BaHo2ZnO5 [Pnma] by B3LYP (remark: of the electrons alone, at long wavelengths) => refraction index 1.99, n_max − n_min 0.0167
merenskyite (PdTe2) by HSE06+D3 => mean atomic volume 22.7 A^3/atom [experimental value: volume 23.90 Å³/atom (113 K, diffraction)]